DFT results

- Fe6CoPt in P4/mmm: PBEsol net magnetic moment μ 2.26 μB per atom
- HgZnSTe in R3m, +1.5% uniaxial strain along [11-20]: PBE c-axis lattice parameter 42.75 Å, calculated density 6.268 g/cm3, ⟨d_NN⟩ 2.565 Å, distance from tellurium to the closest atom in its first coordination shell 2.665 Å, maximum first-shell bond length around tellurium 2.812 Å, average strain perpendicular to the loading direction -0.502 %
- In3GaSb4 in P-43m: LDA (remark: doubtful) polycrystalline shear modulus in the Voigt-Reuss-Hill approximation 18.07 GPa, Young's modulus (Voigt–Reuss–Hill average) 48.23 GPa, c11 67.42 GPa, c12 39.16 GPa, c44 21.30 GPa, polycrystalline Poisson's ratio ν (Hill average) 0.335
- 2H delafossite CuInO2: HSEsol calculated energy band gap 1.72 eV
- α-BeI2 in Ibam: PBE+D3(BJ) cell volume per atom 33.2 Å3/atom; vs experiment: volume = 34.29 Å³/atom (diffraction)
- Rb2CdSnBr6 in P4/mmm: PBE formation energy from the elements -1.28 eV/atom
- Ba3Ru2SnO9 in Cmmm: PBE average DOS within approximately ±0.4 eV of the Fermi level 0.342 states/eV per atom, spin polarization near E_F -18.29 %
- Ge2Sb2S5 in Cm, +1.6% uniaxial strain along [001], other dimensions held: r²SCAN (remark: doubtful: the cells may differ in a second way, such as a distortion that only some of them made, so their differences needn't come from the stated change) strain energy 1.810 meV/atom, tension-positive uniaxial stress -0.134 GPa
- Lu2Ge2O5 in P-3m1: PBEsol reciprocal of the direction-averaged inverse hole effective mass 1.792 m_e
- Ba3Zr2Te7 in I4/mmm: PBE cell volume per atom 37.9 Å3/atom
- VPO5 in P4/nmm: PET-OMat-S+D3(BJ) (machine-learned potential) E − E(C2/c) -31.22 meV/atom
- Hf3AlC2 MAX phase in P63/mmc: MACE-MPA-0 (machine-learned potential) lowest q = 0 optical phonon frequency ν_opt (minus sign if imaginary) 40.27 cm^-1
- CeFeCoGe2 in I-4m2, +2% biaxial strain in the (001) plane, other dimensions held: PBEsol average in-plane normal stress (+ tensile, − compressive) 6.359 GPa
- Y2O2Se in P-3m1, +2% uniaxial strain along [0001]: PBEsol cell volume per atom 17.0 Å3/atom
- In2NAs in P3m1, on the lattice of In2NP: LDA lowest q = 0 optical phonon frequency ν_opt (minus sign if imaginary) 35.12 cm^-1
- β-cristobalite SiO2 in Fd-3m: LDA effective mass of electrons 0.61 m_e; vs experiment: SiO2 (amorphous): electron mass = 0.5 m_e (film, tunnelling effective mass, thermally grown thin oxide, Fowler-Nordheim tunnelling)
- AgCuZn2 in P4/mmm, +1.5% uniaxial strain along [110]: PBE average strain perpendicular to the loading direction -0.551 %
- YbTiWO6 in P4mm: r²SCAN formation energy from the elements -2.95 eV/atom
- TaAs2 in P6222: RPBE cell volume per atom 17.3 Å3/atom
- GeZr2SiO8 in Cmm2, on the lattice of HfZr2SiO8: PBE ⟨d_NN⟩ 1.923 Å, mean bond length between the Ge site and its 6 nearest neighbours 1.996 Å
- GeSi3 in P-3m1: PET-OMAD-S (machine-learned potential) cell volume per atom 20.6 Å3/atom
- double perovskite Sr2ZnWO6 in P21/c, +2% biaxial strain in the (001) plane, other dimensions held: LDA (remark: doubtful) strain energy 9.449 meV/atom
- Li3PS4 in I-42m, +0.75% biaxial strain in the (110) plane: GLLB-SC effective mass of electrons 1.31 m_e
- Pb3ZrTi2O9 in Pmm2: PBEsol (remark: doubtful) effective mass of electrons 1.07 m_e
- MgCuO2 in Cmme: MACE-MPA-0 (machine-learned potential) E − E(P21/m) -43.53 meV/atom
- bronze-phase TiO2, +2.4% biaxial strain in the (001) plane: PBEsol strain energy 14.38 meV/atom, average in-plane normal stress (+ tensile, − compressive) 7.856 GPa
- Mg5ZnO6 in C2/m, +2% biaxial strain in the (001) plane: SevenNet-0 (machine-learned potential) strain energy 7.181 meV/atom, average in-plane normal stress (+ tensile, − compressive) 5.835 GPa
- wurtzite MnO in P63mc, no spin: PBEsol cell volume per atom 8.7 Å3/atom; vs experiment: MnO (P63mc): volume = 13.26 Å³/atom (diffraction)
- GaVS2Se2 in P-4m2: vdW-DF-cx calculated energy band gap 0.00 eV
- Nb, at 12 GPa: WC average DOS within approximately ±0.2 eV of the Fermi level 1.387 states/eV per atom, average electron speed at the Fermi level 6.039 10⁵ m/s
- Mn2Ni2N in Cmmm: optB88-vdW net magnetic moment μ 1.23 μB per atom
- PbSnO3 in P4mm: LDA cell volume per atom 13.4 Å3/atom; vs experiment: PbSnO3 (Fd-3m): volume = 15.39 Å³/atom (diffraction)